Simulation summary

We ran DFT-PBE on Ni4SiGe3 (Pm) (+1% biaxial strain in the (010) plane) and found that its V/N is 13.5 Å³/atom.
When hafnium titanium molybdenum nitride (Hf2Ti3Mo3N8) (Pm, #6) (at 10 GPa) is calculated with DFT-PBE, the V/N is 10.1 Å³/atom.
When rutile SnO2 (P4_2/mnm, #136) is calculated with DFT (LDA), the V/N is 11.7 Å³/atom. Experimentally, SnO2 (P42/mnm) has a volume of 11.97 Å³/atom (diffraction).
When Ge1 P1 Sb1 Zn2 (P4mm, #99) (at 1.5 GPa) is calculated with MACE-MPA-0 (machine-learned potential), the V/N is 21.8 Å³/atom.
When In2Al2PAs3 (Cm) (-0.8% uniaxial strain along [010]) is calculated with PET-OMAD-S (machine-learned potential), the V/N is 24.6 Å³/atom.
We ran DFT (LDA) on tin oxide (SnO) (F-43m, #216) and found that its V/N is 19.1 Å³/atom. Experimentally, SnO (P4/nmm) has a volume of 17.48 Å³/atom (diffraction).
When Sn2GeSe3 (P-3m1) is calculated with DFT-PBE, the V/N is 26.3 Å³/atom.
When Ru (Fm-3m, #225) (at 4 GPa) is calculated with DFT-PBE, the V/N is 13.6 Å³/atom. Measurements on Ru (P63/mmc) at ambient pressure find a volume of 13.57 Å³/atom (diffraction).
We ran DFT-PBEsol on Al3GaS6 (R3) (+1.5% uniaxial strain along [0001]) and found that its V/N is 17.5 Å³/atom.
We ran DFT-PBE on NaLiNb2O6 (R3) and found that its V/N is 11.8 Å³/atom.
We ran DFT (LDA) on tantalum titanium carbide (TaTiC2) (R-3m, #166) and found that its V/N is 10.3 Å³/atom.
When tantalum indium sulfide (TaInS2) (P-6m2, #187) ([1-100] axis strained uniaxially by +0.5%) is calculated with PET-OMAD-S (machine-learned potential), the V/N is 20.2 Å³/atom.
We ran MACE-MPA-0 (machine-learned potential) on SnGePb4 (P3m1) and found that its V/N is 37.8 Å³/atom.
We ran SevenNet-0 (machine-learned potential) on lutetium scandium aluminum oxide (LuScAl2O6) (P4/mmm, #123) and found that its V/N is 9.9 Å³/atom.
We ran PET-MAD-S 1.6 (machine-learned potential) on anti-CdCl2-type Cs2O (R-3m, #166) (biaxially strained by +1.2% in the (0001) plane) (remark: doubtful: it relaxed to a cell whose proportions differ from the given one's by over 8%) and found that its V/N is 33.0 Å³/atom. Experiment gives unstrained Cs2O (R-3m) a volume of 33.10 Å³/atom (diffraction).
We ran SevenNet-l3i5 (machine-learned potential) on scandium niobium oxide (ScNbO4) (I-4m2, #119) and found that its V/N is 13.7 Å³/atom.
We ran PBE+D3(BJ) on h-MgO (P63/mmc) and found that its V/N is 11.1 Å³/atom. As measured, MgO (Fm-3m) has a volume of 9.34 Å³/atom (diffraction).
We ran DFT (r2SCAN) on barium tantalum oxide (Ba2Ta2O7) (Imma, #74) (biaxially strained by +2.25% in the (010) plane) and found that its V/N is 15.2 Å³/atom.
We ran PBE+D3(BJ) on ordered W0.5Mo0.5S1.5Se0.5 (P3m1, #156) (biaxially strained by +0.5% in the (0001) plane) and found that its V/N is 18.1 Å³/atom.
When iron niobium oxide (FeNbO4) (Cmmm, #65) (FM state) is calculated with DFT (LDA), the V/N is 10.7 Å³/atom. As measured, FeNbO4 (P2/c) has a volume of 10.82 Å³/atom (diffraction).
When rubidium potassium manganese fluoride (RbKMnF4) (I4mm, #107) is calculated with CHGNet 0.3.0+D3(BJ) (machine-learned potential), the V/N is 17.4 Å³/atom.
We ran revPBE on orthorhombic tridymite (SiO2) (C222_1, #20) ([010] axis strained uniaxially by +1.5%) and found that its V/N is 16.3 Å³/atom. When unstrained SiO2 (C2221) is measured, the volume is 15.08 Å³/atom (diffraction).
When mercury zinc gallium antimonide (HgZnGaSb2) (P2/m, #10) (at 2 GPa) is calculated with DFT-PBE, the V/N is 25.4 Å³/atom.
When barium iron tantalum oxide (Ba2FeTaO6) (P4/mmm, #123) ([110] axis strained uniaxially by -1.5%) is calculated with CHGNet 0.3.0 (machine-learned potential) (remark: not the ground state), the V/N is 13.8 Å³/atom.
When As2 Mg1 Si1 (Pna2_1, #33) is calculated with DFT-PBEsol, the V/N is 23.5 Å³/atom.
We ran PET-OMAD-S (machine-learned potential) on WIr3O8 (R-3) (-1.2% biaxial strain in the (0001) plane) and found that its V/N is 9.6 Å³/atom.
We ran DFT-PBEsol on platinum palladium nickel silicide (Pt2PdNiSi4) (Pm, #6) (biaxially strained by -1% in the (001) plane) and found that its V/N is 13.9 Å³/atom.
When Ta3NbN4 (P3m1) is calculated with DFT (r2SCAN), the V/N is 13.0 Å³/atom.
When silver indium silicide (Ag6InSi) (P4/mmm, #123) (biaxially strained by +0.5% in the (001) plane) is calculated with DFT-PBEsol, the V/N is 17.0 Å³/atom.
We ran DFT (r2SCAN) on the Ru-Rh-Al compound RuRhAl2 (P4/mmm, #123) and found that its V/N is 13.3 Å³/atom.
When barium bismuth tantalum oxide (Ba2BiTaO6) (R-3, #148) ([0001] axis strained uniaxially by +2%) is calculated with PET-OMat-S (machine-learned potential), the V/N is 16.4 Å³/atom.
When the Ca-Ni-In compound CaNiIn4 (Cmcm, #63) is calculated with DFT-PBE, the V/N is 23.1 Å³/atom. As measured, it has a volume of 22.13 Å³/atom (diffraction).